Computed values

Calculations on a neutral O interstitial defect in AlGa2ZnBa (I-4m2) (25-atom simulation cell) with HSEsol yield a density of states N(E) averaged over approximately E_F ± 0.4 eV of 0.288 states/eV per atom. Calculations on the (110) surface of Au2Sn (I4/mmm) (13.1 Å film) with DFT-HSE06 (remark: doubtful) yield a density of states N(E) averaged over approximately E_F ± 0.2 eV of 0.321 states/eV per atom. Calculations on Si incorporated on the Al sublattice in AlPd9Ti2 (P4/mmm) (1-in-4 replacement) with DFT-PBEsol yield a density of states N(E) averaged over approximately E_F ± 0.4 eV of 0.433 states/eV per atom. Calculations on Sb incorporated on the Cd sublattice in ZnCdMg2S4 (I-42m) (1-in-5 replacement) with DFT-HSE06 yield a computed largest energy gap near the Fermi level of 1.185 eV, a computed E_gap (HOMO-LUMO) of 1.144 eV, a total spin magnetic moment of the cell of 1 μB and a maximum local spin moment of 0.321 μB. Calculations on a (10-10) film of CoPt (about 9 Å thick) with DFT-HSE06 yield a work function Φ of 5.17 eV. With DFT-r2SCAN, we obtain for neutral antisite Ga on the Mg sublattice in SnGaMgN3 (Cc) (36-atom simulation cell) a mean outward NN displacement Δr around the defect of -0.106 angstrom and a largest host-atom relaxation distance of 0.113 angstrom. Calculations on RhLaP (I4_1md) with BEEF-vdW yield a density of states N(E) averaged over approximately E_F ± 0.4 eV of 0.584 states/eV per atom. Calculations on Si incorporated on the As sublattice (site 4 of 4) in Al3Ga3P2As4 (Pm) (1-in-8 replacement) with DFT-r2SCAN (remark: doubtful: the k-mesh, or the interpolation on it, may be too coarse) yield a unit cell dimension a of 5.669 angstrom, a cell parameter along the b axis of 3.903 angstrom and an average distance from the dopant site to its 4 nearest neighbors of 2.419 angstrom. With N12, we obtain for the (11-20) surface plane of NiFeGe (P6_3/mmc) (8.0 Å thick layer) (remark: not the ground state; doubtful: it includes the strain energy of another functional's geometry) an E_surf of 1.75 J/m^2. Calculations on a neutral Zn interstitial in Hf2Au8Zn (C2/m) (33-atom cell, from the pure elements) with DFT-HSE06 (remark: doubtful: it includes the strain energy of another functional's geometry) yield an E_form of 0.47 eV. With r²SCAN+rVV10, we obtain for Mn2CoGa (F-43m) a density of states N(E) averaged over approximately E_F ± 0.4 eV of 0.390 states/eV per atom, a spin polarization near E_F of 12.59 % and a maximum local spin moment of 3.665 μB. Calculations on Au incorporated on the Mg sublattice in AlTi3Mg2S8 (R-3m) (1-in-4 replacement) with MS1 yield a density of states N(E) averaged over approximately E_F ± 0.4 eV of 0.256 states/eV per atom, a spin polarization near E_F of 96.14 %, a total spin magnetic moment of the cell of 4.999 μB and a maximum local spin moment of 0.844 μB. Calculations on Cl incorporated on the O sublattice (1-fold site) in selenium(IV) oxide (P2_12_12_1) (1-in-16 replacement) with BEEF-vdW yield a computed E_gap (HOMO-LUMO) of 0.959 eV. With r²SCAN-L, we obtain for the (11-20) surface plane of ZnCo2ScGe2 (P-3m1) (7.9 Å thick layer) a density of states N(E) averaged over approximately E_F ± 0.2 eV of 0.800 states/eV per atom. When Mn3Ge (P63/mmc) is measured, the ordered moment is 2.2 μB (hexagonal, breathing kagome, for Mn, 10 K, polarized neutron diffraction). With DFT-r2SCAN, we obtain for hexagonal Mn3Ge (P63/mmc) a spin polarization near E_F of -28.89 % and a maximum local spin moment of 3.566 μB. With DFT-HSE06, we obtain for the (010) surface of Mg2Rh3In (Cmmm) (13.2 Å film) (remark: doubtful: it includes the strain energy of another functional's geometry) an E_surf of 1.79 J/m^2. With DFT-HSE06, we obtain for Zn incorporated on the Ga sublattice (next to 2 As and 2 Bi) in Ga4As3Bi (C2) (1-in-24 replacement) a computed E_gap (HOMO-LUMO) of 0.000 eV. With r²SCAN+rVV10, we obtain for the neutral At vacancy in GeBrAt (P3m1) (relative to the pure elements, supercell of 27 atoms) an E_form of 2.55 eV. Calculations on the neutral In vacancy in InZr2C (R-3m) (relative to the pure elements, supercell of 52 atoms) with DFT-HSE06 (remark: doubtful: it includes the strain energy of another functional's geometry) yield an E_form of 2.47 eV. With DFT-r2SCAN, we obtain for Pt3PdFe (Cm) a cell volume per atom of 14.8 Å3/atom. Calculations on CoCuLa2Ge4 (Pm) with DFT-PBEsol yield a cell volume per atom of 19.1 Å3/atom. With sX-LDA, we obtain for the (100) surface plane of HgCdS2 (Pna2_1) (14.3 Å thick layer) an ionization potential (IP) of 6.34 eV. With DFT-HSE06, we obtain for the (100) surface plane of TaZrN3 (Pnma) (5.7 Å thick layer) a mean nearest-neighbor separation of 2.055 angstrom, a film thickness (nucleus to nucleus) of 4.589 angstrom and a shortest interatomic contact of 1.928 angstrom. With DFT-r2SCAN, we obtain for the (110) surface of bcc Fe (Im-3m) (11.8 Å film) a net magnetization of 2.72 μB per atom.